In₂Al₅As₄Bi₃ in #160 (+1.6% strain along the [11̄00] axis, no transverse cell relaxation) was studied in DFT (r2SCAN) (remark: without LO-TO splitting), where its highest optical phonon frequency at Γ equals 358 cm-1.

CaPtAs2O8 in C2/m (+1% biaxial strain in the (001) plane) was studied in PET-MAD-S 1.6 (machine-learned potential), where its average volume per atom equals 13 Å³ per atom.

Cu₄Nb in #87 was studied in DFT (LDA), where its lowest zone-centre optic mode frequency (negative when imaginary) equals 145.1 cm-1.

TaNb5 in Cmmm was studied in DFT (r2SCAN), where its average volume per atom equals 18 Å³ per atom.

CdGeTeO₆ in #149 was studied in RPA@r2SCAN, where its heat of formation equals -1.5 eV/atom.

Bi₂Pt₂Pd in #166 ((0001)-plane biaxial strain: +2%) was studied in SevenNet-0 (machine-learned potential), where its lowest zone-centre optic mode frequency (negative when imaginary) equals 52.74 cm-1.

Experimentally, unstrained Pd3Ti (Pm-3m) has a = 3.82 Å (diffraction). L12 Pd₃Ti ((111)-plane biaxial strain: +1.5%) was studied in DFT (r2SCAN), where its a equals 3.919 Å, its density equals 10.13 g/cm³, its average nearest-neighbor distance equals 2.749 Å, its d_min(Pd–first shell) equals 2.749 Å, its longest Pd–X distance (X = first-shell neighbor) equals 2.794 Å and its strain perpendicular to the (111) plane equals -0.987 %.

Within DFT (r2SCAN), Ga₂In₂N₃Sb in #160 (pressurized to 16 GPa) (remark: without LO-TO splitting) is found to have a highest optical phonon frequency at Γ of 713 cm-1.

Measurements on GaCaGeH (P3m1) find a volume of 17.90 Å³/atom (diffraction). GaCaGeH in #156 was studied in PBE0, where its average volume per atom equals 18 Å³ per atom.

RuCoNiAl3 in P4mm (-2% biaxial strain in the (110) plane) was studied in DFT-PBEsol, where its lowest zone-centre optic mode frequency (negative when imaginary) equals 136.5 cm-1.

In the lab, In2O3 (cubic bixbyite, Ia-3) shows a band gap of 2.7 eV (single crystal, photoemission). Within MGGAC, In2O3 in C2/m is found to have a theoretical E_g (direct) of 1.642 eV.

Within r2SCAN-L, LiSi₂P₃ in #44 is found to have a heat of formation of -0.4 eV/atom.

When BaO (rock salt, Fm-3m) is measured, the Poisson's ratio is 0.256 (single crystal, 298 K, Hill average from single-crystal constants, ultrasonic pulse). Within PET-OMAD-S (machine-learned potential), BaO in P63/mmc is found to have an elastic stiffness c44 of 25.61 GPa and a ν_H of 0.376.

GeSe₂ (germanium(IV) selenide) in #122 ((110)-plane biaxial strain: +1.5%) was studied in DFT-PBEsol (remark: without LO-TO splitting), where its highest optical phonon frequency at Γ equals 288 cm-1.

AlNbO₄ (aluminum orthoniobate) in #65 (uniaxially strained by -3% along [100]) was studied in hybrid DFT (HSE06), where its a equals 6.166 Å, its b equals 6.485 Å, its cell length c equals 2.996 Å, its density equals 5.099 g/cm³, its average nearest-neighbor distance equals 1.917 Å and its d_min(Nb–first shell) equals 1.913 Å.

Within WC, HfAu₂Sr₂Se₅ in #12 (remark: doubtful: the gap is so narrow that the bands may be crossed or inverted) is found to have a theoretical E_g (direct) of 0.190 eV.

TiFeCoSi in F-43m (+1.5% biaxial strain in the (001) plane, other dimensions held) was studied in DFT (r2SCAN) (remark: without LO-TO splitting), where its highest optical phonon frequency at Γ equals 329 cm-1.

Within hybrid DFT (HSE06), Sc5SbP4 in Immm is found to have a heat of formation of -1.5 eV/atom.

Within DFT-PBEsol, ordered Ca₀.₅Sr₀.₅F in #166 is found to have a Θ_D (elastic) of 291.9 K.

Sc3PtGa3Si2 in P-62m was studied in DFT (r2SCAN), where its phonon resistivity ρ_ph perpendicular to c at T = 300 K equals 54.65 μΩ cm, its c-axis electron-phonon resistivity at 300 K equals 81.69 μΩ cm, its total EPC strength λ equals 0.797 and its 300 K electron mean free path equals 4.201 nm.

In the lab, TaC (Fm-3m) shows a volume of 11.04 Å³/atom (diffraction). TaC in P-62m was studied in PET-OMat-S (machine-learned potential), where its average volume per atom equals 12 Å³ per atom.

AlIn₆As₆Sb in #160 (pressurized to 4 GPa) was studied in AM05, where its theoretical band gap equals 0.0 eV.

Within MACE-MPA-0 (machine-learned potential), TlRuBa₂O₆ in #225 (remark: not the ground state) is found to have a lowest zone-centre optic mode frequency (negative when imaginary) of -115.2 cm-1.

Experimentally, YAlO3 (P63/mmc) has a volume of 12.34 Å³/atom (diffraction). Within SevenNet-l3i5 (machine-learned potential), YAlO₃ (yttrium monoaluminate) in #62 is found to have an average volume per atom of 10 Å³ per atom.

When unstrained CdGa2O4 (Fd-3m) is measured, the band gap is 3.5 eV (powder, diffuse reflectance). Within DFT-PBEsol, CdGa₂O₄ (cadmium gallium oxide) in #111 ((001) in-plane biaxial strain of +2.4%, no out-of-plane cell relaxation) is found to have a theoretical band gap of 1.3 eV.

Within DFT-PBEsol, NiPt₂Mo in #123 is found to have a K_0 of 274 GPa.

Within OFR2, CoAl2 in Fm-3m (on the lattice of PtAl2) is found to have a net spin moment of 0.0 μ_B/atom.

Within DFT-PBEsol, AlIrF6 in R-3 (remark: doubtful) is found to have a directionally averaged hole effective mass (harmonic mean) of 8.836 mₑ.

rhombohedral perovskite lanthanum aluminium oxide (uniaxially strained by +0.8% along [0001]) was studied in DFT (r2SCAN), where its ΔE vs. the undeformed cell equals 0.842 meV per atom and its uniaxial normal stress (compression negative) equals 3.077 GPa.

Ni₄W in #87 (uniaxially strained by +2.4% along [110]) was studied in MS-PBEl, where its theoretical band gap equals 0.0 eV.

As measured, MgTe (F-43m) has a band gap of 3.5 eV (quoted in the Experimental column of Table 1). Within hybrid DFT (HSE06), MgTe in F-43m is found to have a theoretical band gap of 3.3 eV.

Within DFT-PBEsol, SrMgAu2In2 in P-3m1 (remark: without LO-TO splitting) is found to have a highest optical phonon frequency at Γ of 191 cm-1.